{"formula": "bcc metallic lithium", "xc": "vdW-DF2", "longitudinal speed of sound [km/s]": 5.87, "transverse speed of sound [km/s]": 2.70, "Debye temperature [K]": 290, "lab value": "longitudinal speed of sound = 6030 m/s, transverse speed of sound = 2.3 km/s (polycrystal, 295 K, ultrasonic pulse-echo), Debye temperature = 344 K (low-temperature value)"}
{"formula": "cubic Laves phase MgCu2", "xc": "DFT (LDA)", "longitudinal speed of sound [km/s]": 5.32, "transverse speed of sound [km/s]": 2.69, "Debye temperature [K]": 377, "lab value": "Debye temperature = 332 K (C15)"}
{"formula": "bcc elemental sodium", "xc": "vdW-DF-cx", "longitudinal speed of sound [km/s]": 3.26, "transverse speed of sound [km/s]": 1.64, "Debye temperature [K]": 149, "lab value": "longitudinal speed of sound = 3310 m/s (293 K), transverse speed of sound = 1620 m/s, Debye temperature = 156 K"}